{"formula": "shandite Ni₃Sn₂S₂", "case": "at 10 GPa", "xc": "LAK", "N(E) within ~0.2 eV of E_F [states/eV per atom]": 0.353}
{"formula": "1T-TaSe2", "sg": "P-3m1", "case": "-2% biaxial strain in the (0001) plane", "xc": "rev-vdW-DF2", "N(E) within ~0.2 eV of E_F [states/eV per atom]": 0.480, "average electron speed at the Fermi level [10⁵ m/s]": 5.880, "ΔE vs. the undeformed cell [meV atom⁻¹]": 8.768, "mean biaxial stress (tension positive) [GPa]": -3.301}
{"formula": "WRe₂S₆", "case": "2D slab", "xc": "PBE", "N(E) within ~0.2 eV of E_F [states/eV per atom]": 0.828}
{"formula": "NaPb", "sg": "P4/mmm", "xc": "AM05", "N(E) within ~0.2 eV of E_F [states/eV per atom]": 0.477}
{"formula": "Ta3Ga2", "sg": "P4/mbm", "case": "+1% biaxial strain in the (110) plane", "xc": "PBE", "N(E) within ~0.2 eV of E_F [states/eV per atom]": 0.339, "ΔE vs. the undeformed cell [meV atom⁻¹]": 3.313, "mean biaxial stress (tension positive) [GPa]": 3.217}
{"formula": "MnFeNi2", "sg": "C2/m", "case": "+2% uniaxial strain along [100]", "xc": "PBE", "remark": "not the ground state", "N(E) within ~0.2 eV of E_F [states/eV per atom]": 1.486, "average electron speed at the Fermi level [10⁵ m/s]": 2.234, "spin polarisation near the Fermi level [%]": 3.66, "highest spin magnetic moment among all atomic sites [Bohr magnetons]": 2.155, "ΔE vs. the undeformed cell [meV atom⁻¹]": 3.719, "uniaxial stress σ (positive in tension) [GPa]": 5.474}
{"formula": "RhNiAl2", "sg": "P4/mmm", "xc": "PBEsol", "N(E) within ~0.2 eV of E_F [states/eV per atom]": 0.427, "average electron speed at the Fermi level [10⁵ m/s]": 4.721}
{"formula": "TaAs2", "sg": "I4/mmm", "case": "on the lattice of WAs2", "xc": "LDA", "N(E) within ~0.2 eV of E_F [states/eV per atom]": 0.700}
{"formula": "AlAs", "sg": "R3̄m", "case": "in the AlSb lattice", "xc": "revTPSS", "N(E) within ~0.2 eV of E_F [states/eV per atom]": 0.537, "average electron speed at the Fermi level [10⁵ m/s]": 11.05}
{"formula": "stannite Cu₂MnSnS₄", "case": "uniaxial strain ε = +1.5% along [100]", "xc": "r2SCAN+rVV10", "N(E) within ~0.2 eV of E_F [states/eV per atom]": 0.034, "spin polarisation near the Fermi level [%]": 17.71, "highest spin magnetic moment among all atomic sites [Bohr magnetons]": 4.298, "lab value": "Cu2MnSnS4 (I-42m): ordered moment 4.28 μB (for Mn, at 2 K, by neutron diffraction, on a single crystal)"}
{"formula": "SbVCl4I4", "sg": "Pmmm", "case": "+4.5% shear strain between [100] and [001]", "xc": "PBE+D3(BJ)", "N(E) within ~0.2 eV of E_F [states/eV per atom]": 0.385, "spin polarisation near the Fermi level [%]": 34.30, "highest spin magnetic moment among all atomic sites [Bohr magnetons]": 1.048, "ΔE vs. the undeformed cell [meV atom⁻¹]": 2.219, "shearing stress (τ) [GPa]": 0.528}
{"formula": "HfSTe", "sg": "P-3m1", "case": "on the lattice of MoSTe", "xc": "PBE+D3(BJ)", "N(E) within ~0.2 eV of E_F [states/eV per atom]": 0.761}
{"formula": "Si4GeSn3", "sg": "Cm", "case": "+2% uniaxial strain along [100], other dimensions held", "xc": "r2SCAN", "N(E) within ~0.2 eV of E_F [states/eV per atom]": 0.017, "ΔE vs. the undeformed cell [meV atom⁻¹]": 4.001, "uniaxial stress σ (positive in tension) [GPa]": 2.553}
{"formula": "RuPt₂", "sg": "P3̄m1", "xc": "TPSS", "N(E) within ~0.2 eV of E_F [states/eV per atom]": 1.320, "average electron speed at the Fermi level [10⁵ m/s]": 4.061}
{"formula": "Fe₂CoMn", "sg": "R3m", "xc": "PBEsol", "remark": "doubtful", "N(E) within ~0.2 eV of E_F [states/eV per atom]": 1.405, "average electron speed at the Fermi level [10⁵ m/s]": 2.451, "spin polarisation near the Fermi level [%]": -7.53, "highest spin magnetic moment among all atomic sites [Bohr magnetons]": 2.269}
{"formula": "Mn₂P₂S₃Te₃", "case": "2D slab, +2% equibiaxial in-plane strain", "xc": "PBE", "N(E) within ~0.2 eV of E_F [states/eV per atom]": 0.367, "spin polarisation near the Fermi level [%]": 56.32, "highest spin magnetic moment among all atomic sites [Bohr magnetons]": 3.926}